Simulation summary

Task: estimate the r2SCAN+rVV10 result for orthorhombic HfOS (Pnma, orthorhombic).
Answer: cell volume per atom 16.0 Å^3/atom

Q: What does DFT-r2SCAN give for cubic Mg₂PdAg (Fm3̄m, cubic)?
A: The cell volume per atom is 16.8 Å^3/atom.

Task: estimate the DFT-r2SCAN result for orthorhombic YGe₅ (Cmmm, orthorhombic).
Answer: cell volume per atom 20.4 Å^3/atom

Task: estimate the DFT-r2SCAN result for orthorhombic La₃AgIn₂Se₈ (Cmc2₁, orthorhombic).
Answer: cell volume per atom 26.1 Å^3/atom

Task: estimate the DFT-HSE06 result for BaLaNb2O3N3 (Pmc21).
Answer: cell volume per atom 13.7 Å^3/atom

Q: What does DFT-r2SCAN give for MgSi2B6 (R3m)?
A: The cell volume per atom is 12.8 Å^3/atom.

Q: What does DFT-r2SCAN give for trigonal Lu₃B₃N (P3̄m1, trigonal)?
A: The cell volume per atom is 13.0 Å^3/atom.

Task: estimate the DFT-r2SCAN result for orthorhombic YOF (Pbca, orthorhombic).
Answer: cell volume per atom 13.8 Å^3/atom
Experimentally, YOF (R-3m) has a volume of 13.10 Å³/atom (diffraction).

Q: What does DFT-PBEsol give for tetragonal Pr₈YGa (P4/mmm, tetragonal)?
A: The cell volume per atom is 32.0 Å^3/atom.

Task: estimate the r2SCAN+rVV10 result for IrCdBi (F-43m).
Answer: cell volume per atom 22.4 Å^3/atom

Q: What does DFT-r2SCAN give for trigonal Re₈OsPt (P3̄m1, trigonal)?
A: The cell volume per atom is 14.6 Å^3/atom.

Task: estimate the r2SCAN+rVV10 result for TiCoSi (P-62m).
Answer: cell volume per atom 12.8 Å^3/atom